First-principles data

## beta-HgS (space group F4̄3m, #216), keeping the CdS lattice
BLYP results
shear modulus (Hill average): 13.54 GPa
Young's modulus (Hill average): 37.39 GPa
elastic constant C11: 61.33 GPa
elastic constant C12: 47.80 GPa
elastic constant C44: 21.48 GPa
Poisson's ratio (Hill average): 0.381
observed: unstrained HgS (cubic, F-43m): C11 81.3 GPa; unstrained HgS (β, F-43m): C12 62.2 GPa (300 K), C44 26.4 GPa (300 K)

## Zr₄CP₄ (space group I4/mmm, #139), +0.75% isotropic strain within the (001) plane
SevenNet-0 (machine-learned potential) results
remark: without LO-TO splitting
highest zone-center phonon frequency: 365 cm⁻¹

## ordered WS₀.₅Se₁.₅ (space group P6̄m2, #187)
LDA results
remark: doubtful: it includes the strain energy of another functional's geometry
formation energy: -0.65 eV per atom

## BaGa2H2 (space group P-3m1), +1.5% uniaxial strain along [0001]
PBEsol results
density of states within about 0.2 eV of the Fermi level: 0.063 states/eV per atom
energy relative to the unstrained cell: 0.385 meV/atom
uniaxial stress, positive in tension: 0.732 GPa

## ordered SrZr₀.₅Hf₀.₅O₃ (space group Amm2, #38)
PBE results
theoretical band gap: 3.56 eV

## ScIn3Al2N6 (space group P3m1)
PBEsol results
volume: 13.6 Å³ per atom

## PtPdSi₂ (space group Pmn2₁, #31)
PET-OMat-S (machine-learned potential) results
bulk modulus: 158 GPa

## ordered In₁.₅Ga₀.₅O₃ (space group R3, #146), +2% isotropic strain within the (0001) plane
r2SCAN results
hole mass (harmonic mean over directions): 2.636 m_e
energy relative to the unstrained cell: 10.32 meV/atom
mean in-plane stress, positive in tension: 6.965 GPa

## FeCoGa₂ (space group P4/mmm, #123), uniaxial strain ε = -2.4% along [110]
PBEsol results
theoretical band gap: 0.00 eV

## Ba₂SnTiO₆ (space group P4/mmm, #123), initialized in orthorhombic Pmm2
MACE-MPA-0 (machine-learned potential) results
energy relative to the P4/mmm structure: 0.00 meV/atom

## NiAs-type CrTe, moments aligned ferromagnetically
PBE results
remark: doubtful
density of states within about 0.4 eV of the Fermi level: 0.568 states/eV per atom
spin polarisation near the Fermi level: 51.35 %

## ZnO (space group F-43m), +3% biaxial strain in the (111) plane
LDA results
theoretical smallest direct gap: 0.507 eV
observed: unstrained ZnO (zinc blende, F-43m): band gap 3.27 eV

## defect chalcopyrite HgGa₂Se₄ (space group I4̄, #82), uniaxial strain ε = +1.5% along [001]
PBE results
theoretical band gap: 1.05 eV
observed: unstrained HgGa2Se4 (defect chalcopyrite, I-4): band gap 1.95 eV (298 K)

## FeIrNi₂ (space group Pmm2, #25), uniaxial strain ε = +1% along [010]
PBE results
lattice constant a: 3.606 Å
lattice constant b: 3.716 Å
lattice constant c: 7.260 Å
density: 12.47 g/cm³
mean distance to the nearest neighbour: 2.522 Å
shortest distance from Ir to its first shell of neighbours: 2.555 Å

## ordered MgSn₀.₅Ge₀.₅O₃ (space group Cm, #8), -1.6% isotropic strain within the (100) plane
PBEsol results
lattice constant a: 12.98 Å
lattice constant b: 3.098 Å
lattice constant c: 5.898 Å
density: 4.791 g/cm³
mean distance to the nearest neighbour: 1.865 Å
shortest distance from Ge to its first shell of neighbours: 1.713 Å

## monoclinic NiP2 (space group C2/c)
r2SCAN results
lowest optical phonon at the zone centre (negative if imaginary): 120.0 cm⁻¹

## rutile MgF₂, -2.4% isotropic strain within the (001) plane
PET-OMAD-S+D3(BJ) (machine-learned potential) results
remark: without LO-TO splitting
highest zone-center phonon frequency: 547 cm⁻¹
observed: unstrained MgF2 (P42/mnm): highest zone-centre phonon 515 cm⁻¹ (polarized Raman scattering at room temperature)

## SrInAlO₄ (space group R3m, #160)
MACE-MPA-0 (machine-learned potential) results
elastic constant C11: 153.4 GPa
elastic constant C12: 97.11 GPa
elastic constant C13: 102.0 GPa
elastic constant C33: 245.3 GPa
elastic constant C44: -61.70 GPa

## Sb₂S₃, two-dimensional crystal
PBEsol results
lattice constant a: 3.808 Å
lattice constant b: 10.74 Å
mean distance to the nearest neighbour: 2.510 Å
height between the outermost atoms: 4.957 Å
shortest distance from Sb to its first shell of neighbours: 2.436 Å
longest distance from Sb to its first shell of neighbours: 2.893 Å

## Sn2NO (space group R-3m)
SevenNet-0 (machine-learned potential) results
formation energy: -0.05 eV per atom

## ordered Cd₀.₃₇₅Zn₀.₆₂₅S (space group P3m1, #156)
r2SCAN results
theoretical band gap: 1.82 eV

## Hf₂ZrGeO₈ (space group Cm, #8), keeping the Hf₂TiGeO₈ lattice
PBEsol results
theoretical band gap: 3.95 eV

## rocksalt PbTe, at p = 1.5 GPa
GW (G0W0@PBE) results
theoretical band gap: 0.84 eV
observed: PbTe (NaCl type, Fm-3m) at ambient pressure: band gap 0.29 eV (at L)

## RuNiSi₂ (space group P4/mmm, #123), at p = 6 GPa
r2SCAN results
remark: without LO-TO splitting
highest zone-center phonon frequency: 473 cm⁻¹